Simulation summary

Crystal  Symmetry  Case  Method  Remark  Result  experiment
mullite-type BiMn$_{2}$O$_{5}$  -  -  vdW-DF-cx  -  calculated E$_{g}$^dir 0.80 eV  band gap 1.2 eV (approximate value)
hexagonal In$_{2}$BP$_{3}$O$_{12}$  P6$_{3}$/m  -  PBE  -  volume 13.2 A^3/atom  volume 12.42 Å³/atom (293 K, diffraction)
Bi7O5F11  C2  on the r2SCAN structure  LAK  -  calculated E$_{g}$^dir 4.66 eV  band gap 4.05 eV (UV-vis diffuse reflectance)
monoclinic MgWO$_{4}$  -  -  HSEsol  of the electrons alone, at long wavelengths  refractive index n 1.98; birefringence magnitude 0.180  refractive index 2.016 (at 1064 nm, middle principal value, prisms)